Calculated properties

Within DFT (r2SCAN), Th2O2S [I4/mmm] is found to have a density of 9.47 g/cc, an energy relative to competing phases of 337 meV per atom, a cohesive energy E_c of 7.10 eV per atom and a DOS at E_F of 0.44 per eV per atom.

Within DFT (r2SCAN), tetragonal NbGe2 [I4/mmm] is found to have a cell volume per atom of 16.3 Å^3/atom.

Substitutional tungsten on the niobium site in rhombohedral Pb3Nb4O13 [R3m] was studied in the study of a defect in HSE06 (on r2SCAN's structures), where its HSE06 donor transition level of the dopant below the conduction-band minimum equals 0.80 eV, its acceptor transition level of the defect above the valence band maximum (HSE06) equals 3.36 eV and its HSE06 energy separation between the deepest defect level and the nearest band edge equals 0.80 eV.

Within DFT (r2SCAN), hexagonal Hf10C6As5 (0001) [P63/mmc] is found to have a surface formation energy of 0.20 J m-2.

Within r2SCAN+rVV10, tetragonal Ba3Y2O5 [I4/mmm] is found to have a density of 4.88 g/cc, an energy relative to competing phases of 48 meV per atom, a cohesive energy E_c of 6.04 eV per atom and a DOS at E_F of 0.21 per eV per atom.

Within DFT (r2SCAN), hexagonal Hf2CN (10-10) [P63/mmc] is found to have a surface formation energy of 2.18 J m-2.

triclinic S3O7 [P1] was studied in hybrid DFT (HSE06), where its calculated minimum direct band gap equals 5.16 eV.

Within r2SCAN+rVV10, monoclinic RbY3Te8 [P21/c] is found to have a density of 5.79 g/cc, an energy relative to competing phases of 1 meV per atom and a cohesive energy E_c of 4.10 eV per atom.

monoclinic BaPrAlTiO6 [P21/m] was studied in DFT (r2SCAN), where its ΔE_f equals -3.47 eV per atom.

Within hybrid DFT (HSE06), monoclinic Sb2O5 [C2/c] is found to have a cell volume per atom of 11.5 Å^3/atom. As measured, it has a volume of 11.37 Å³/atom (diffraction).

Within derived from HSE06, and from the study of self-trapping (r2SCAN, with the carrier's self-interaction removed), with any spin-orbit correction, CaFe2O4-type SrIn2O4 is found to have a calculated bandgap with any SOC correction, minus the depth of the hole polaron level of 2.16 eV.

trigonal Ta6C2NCl6 [P-31m] was studied in r2SCAN+rVV10, where its net magnetization equals 0.00 μB/atom.

monoclinic W2Re3O2N8H5 [Cm] was studied in hybrid DFT (HSE06), where its calculated bandgap equals 0.95 eV.

Within LAK, tetragonal Si3P4 [I-42m] is found to have a cell volume per atom of 19.6 Å^3/atom.

Within r2SCAN+rVV10, tetragonal CsLiPt8Cd2In13 [P-4m2] is found to have a net magnetization of 0.00 μB/atom.

cubic Sc3ZrRh4SbTe3 (1 0 0) [P-43m] was studied in DFT (r2SCAN) (remark: may be polar), where its surface formation energy equals 1.37 J m-2.

Within hybrid DFT (HSE06), triclinic Zn12AuHf11O36 [P1] (remark: the magnetic order is undecided) is found to have a net magnetization of 0.02 μB/atom.

Within r2SCAN+U, trigonal K2Ni2Ti2O7 [P-31m] is found to have a maximum on-site magnetic moment of 1.71 μ_B, a saturation magnetization of 0.00 T and an energy of the lowest non-ferromagnetic order relative to the ferromagnetic state of -6 meV per magnetic atom.

monoclinic Zn6Ti13O32 [P2/m] was studied in hybrid DFT (HSE06), where its calculated minimum direct band gap equals 3.37 eV and its density equals 4.62 g/cc.

Within DFT (r2SCAN), monoclinic ZnV2O6 [C2/m] is found to have a ΔE_f of -2.32 eV per atom.

Li2Ca6Mg3ZrS12 [C2] was studied in DFT (r2SCAN), where its r2SCAN electronic dielectric constant equals 4.77.

Within DFT (r2SCAN), orthorhombic CsCdP (1 1 0) [Cmcm] is found to have a surface formation energy of 0.18 J m-2.

monoclinic LuZrCo2Si2 (1 0 0) [P21/m] was studied in DFT (r2SCAN), where its workfunction equals 2.61 eV.

Within DFT (r2SCAN), the (411) surface of Sr4Be4Ge19 [I-43m] (remark: may be polar) is found to have a surface formation energy of 1.00 J m-2.

K2Na2Nd4Nb2O13 [C2/c] was studied in DFT (r2SCAN), where its G equals 45 GPa and its Young modulus equals 115 GPa.

monoclinic Ti6Ru6OsAl (1 1 1) [C2/m] was studied in DFT (r2SCAN), where its workfunction equals 3.78 eV.

tetragonal Tl2In2SiSe6 [I4/mcm] was studied in r2SCAN+rVV10, where its ΔE_f equals -0.61 eV per atom.

monoclinic KCuZrTeSe2 [P21/m] was studied in DFT (r2SCAN), where its ΔE_f equals -1.22 eV per atom.

orthorhombic ordered InSb0.5As0.5 [P212121] was studied in r2SCAN+rVV10, where its energy relative to competing phases equals 78 meV per atom.

tetragonal Pd3Hg [I4/mmm] was studied in DFT (r2SCAN), where its G equals 35 GPa and its Young modulus equals 99 GPa.

Within r2SCAN+rVV10, orthorhombic HfGe [Cmcm] is found to have a cell volume per atom of 17.9 Å^3/atom.

Within DFT (r2SCAN), orthorhombic ScTiNiSi2 (0 0 1) [Pmmn] (no spin) is found to have a workfunction of 2.64 eV.